DFT results

| formula | symmetry | case | theory | remark | highest Γ-point phonon frequency [cm-1] | expt. |
|---|---|---|---|---|---|---|
| L12 AuPd₃ | - | +1% biaxial strain in the (110) plane | PBEsol | without LO-TO splitting | 210 | - |
| trigonal Te | #152 | -2% uniaxial strain along [11-20] | PBE+D3(BJ) | without LO-TO splitting | 127 | unstrained Te (P3221): highest zone-centre phonon = 141 cm⁻¹ (Raman at room temperature) |
| CuAu-ordered InGaSb2 | P-4m2 | +2% biaxial strain in the (001) plane | LDA | without LO-TO splitting | 200 | - |
| tetragonal SiS₂ | #122 | -4.5% uniaxial strain along [100], other dimensions held | r2SCAN | without LO-TO splitting | 559 | unstrained SiS2 (bulk chain structure of edge-sharing tetrahedra, Ibam): highest zone-centre phonon = 630 cm⁻¹ (Raman) |